{"compound": "trigonal Sn2GeSi9", "space_group": "P31m", "system": "neutral germanium self-interstitial, 36 atoms per supercell, pure elements as reference", "method": "PET-MAD-S 1.6 (machine-learned potential)", "formation energy [eV]": 2.9}
{"compound": "PdAu", "system": "film, in (11-20) orientation,, thickness ≈ 7 Å, indexed as {110} in the underlying cubic cell, Ni substituted for the outermost Pd", "method": "GGA-PBEsol", "density of states within about 0.2 eV of the Fermi level [states/eV per atom]": 0.935, "spin polarisation near the Fermi level [%]": -58.25, "largest spin moment on one atom [μB]": 0.837}
{"compound": "orthorhombic Sb2S3", "space_group": "Pnma", "lab value": "smallest direct gap = 1.72 eV (single crystal, optical absorption)", "method": "PBE0@PBE", "calculated smallest direct gap [eV]": 2.347}
{"compound": "rhombohedral GeSe", "space_group": "R3m", "lab value": "GeSe (Pnma): formation enthalpy = -0.261 eV/atom (298.15 K, fluorine combustion calorimetry)", "method": "GGA-PBEsol", "formation energy [eV per atom]": -0.3}
{"compound": "monoclinic Sc4YN5 (100) surface", "space_group": "C2/m", "system": "film thickness 9.4 Å", "method": "r²SCAN", "electron affinity [eV]": 2.9}
{"compound": "rhombohedral Y2Sc5N7", "space_group": "R-3m", "system": "neutral scandium vacancy (site 3 of 3), 42 atoms per supercell, pure elements as reference", "method": "GGA-PBE", "remark": "doubtful: it includes the strain energy of another functional's geometry", "formation energy [eV]": 9.5}
{"compound": "rhombohedral HfSiC2", "space_group": "R3m", "system": "aluminum atom occupying a silicon lattice site, substitution level 1/7", "method": "PET-OMAD-S (machine-learned potential)", "substitution energy [eV]": 0.6}
{"compound": "tetragonal GeO2", "space_group": "P4_32_12", "system": "neutral oxygen vacancy, cell size N_atoms = 24", "lab value": "undoped GeO2 (rutile, P42/mnm): band gap = 4.68 eV (10 K, optical absorption)", "method": "GGA-PBE", "calculated widest gap near the Fermi level [eV]": 3.338, "calculated gap between filled and empty levels [eV]": 3.338}
{"compound": "3C-GeC", "method": "RPBE", "volume [Å³ per atom]": 13}
{"compound": "cubic CsKTeCl6", "space_group": "F-43m", "method": "GGA-PBE", "volume [Å³ per atom]": 33}
{"compound": "monoclinic CoCu (001) surface", "space_group": "P2/m", "system": "film thickness 6.1 Å", "method": "WC", "magnetic moment [μB per atom]": 0.8}
{"compound": "trigonal PdTeSe (11-20) surface", "space_group": "P3m1", "system": "film thickness 3.9 Å", "method": "GGA-PBEsol", "surface energy [J/m²]": 0.6}
{"compound": "orthorhombic BaSn (100) surface", "space_group": "Cmcm", "system": "film thickness 10.7 Å", "method": "WC", "density of states within about 0.2 eV of the Fermi level [states/eV per atom]": 0.952}
{"compound": "epsilon-Cu3Sn", "space_group": "Pmmn", "lab value": "a = 4.32, b = 5.49, c = 4.74 Å (diffraction, on the paper's own axes), density = 8.9 g/cm³ (orthorhombic Cu3Ti type)", "method": "GGA-PBEsol", "lattice constant a [Å]": 4.264, "lattice constant b [Å]": 5.444, "lattice constant c [Å]": 4.776, "density [g/cm³]": 9.268, "mean distance to the nearest neighbour [Å]": 2.598, "shortest distance between two atoms [Å]": 2.566}
{"compound": "tetragonal ordered Ta0.5Nb0.5C (110) surface", "space_group": "P4/mmm", "system": "film thickness 8.9 Å", "method": "optB88-vdW", "calculated band gap [eV]": 0.0}
{"compound": "trigonal Ge2SiC (11-20) surface", "space_group": "P3m1", "system": "film thickness 7.2 Å", "method": "RPBE", "ionization energy [eV]": 4.6}
{"compound": "Ba2Sn2HfZr3O12", "space_group": "Cm", "method": "GGA-PBEsol", "electron effective mass [electron masses]": 0.78}
{"compound": "tetragonal LuOBiS2", "space_group": "P4/nmm", "system": "ultrathin sheet, 2L", "method": "PBE+D4", "calculated band gap [eV]": 0.6}
{"compound": "triclinic In5AlPSb5", "space_group": "P1", "method": "GGA-PBE", "volume [Å³ per atom]": 34}
{"compound": "rhombohedral Y2ScInN4 (11-20) surface", "space_group": "R-3m", "system": "film thickness 5.0 Å", "method": "LDA", "surface energy [J/m²]": 2.6}
{"compound": "In5GaTe4Se2", "system": "ultrathin sheet", "method": "LAK", "remark": "doubtful", "electron affinity [eV]": 3.5}
{"compound": "trigonal TiWCu", "space_group": "P3m1", "system": "neutral titanium antisite on the tungsten site, 27 atoms per supercell, pure elements as reference", "method": "r²SCAN", "formation energy [eV]": -0.4}
{"compound": "trigonal Hf4ZrTi3S16", "space_group": "P-3m1", "system": "neutral lithium at an interstitial site, cell size N_atoms = 24", "method": "PBE+D3(BJ)", "remark": "doubtful", "net spin moment of the cell [μB]": 0.159, "largest spin moment on one atom [μB]": 0.030}
{"compound": "orthorhombic Ag5CdSn2", "space_group": "Pmm2", "system": "mercury atom occupying a cadmium lattice site, substitution level 1/4", "method": "BLYP", "density of states within about 0.4 eV of the Fermi level [states/eV per atom]": 0.272}
{"compound": "Cu2Sb-type MnAlGe (001) surface", "system": "film thickness 17.5 Å", "method": "PW91", "density of states within about 0.2 eV of the Fermi level [states/eV per atom]": 0.467, "spin polarisation near the Fermi level [%]": -17.14, "largest spin moment on one atom [μB]": 2.035}
{"compound": "NbWSe2Te2", "space_group": "P-6m2", "method": "LDA", "remark": "doubtful", "density of states within about 0.4 eV of the Fermi level [states/eV per atom]": 0.493}
{"compound": "trigonal Al4TeSeS2", "space_group": "P3m1", "system": "tin atom occupying an aluminum lattice site (site 3 of 4), substitution level 1/16", "method": "TPSS", "remark": "doubtful: it includes the strain energy of another functional's geometry", "substitution energy [eV]": 1.8}
{"compound": "CuSiO3", "space_group": "Pmma", "system": "sheet, 1 layer", "method": "PBE+D3(BJ)", "remark": "not the ground state", "largest spin moment on one atom [μB]": 0.627}
{"compound": "scheelite-type PbWO4", "space_group": "I4_1/a", "lab value": "optical gap = 3.8 eV (Urbach fit of room-temperature absorption edge)", "method": "GGA-PBE", "calculated smallest direct gap [eV]": 3.537}
{"compound": "monoclinic Ru2GaP (100) surface", "space_group": "P2_1", "system": "film thickness 9.4 Å", "method": "GGA-PBEsol", "mean distance to the nearest neighbour [Å]": 2.329, "distance between the film's outermost nuclei [Å]": 8.586, "shortest distance between two atoms [Å]": 2.241}
{"compound": "wurtzite LiCl (10-10) surface", "system": "film thickness 13.6 Å", "lab value": "bulk LiCl (Fm-3m): band gap = 9.4 eV", "method": "HSE06", "calculated smallest direct gap [eV]": 7.060}
{"compound": "orthorhombic BiNbTe4 (110) surface", "space_group": "Imma", "system": "film thickness 11.4 Å", "method": "HSE06", "work function [eV]": 5.1}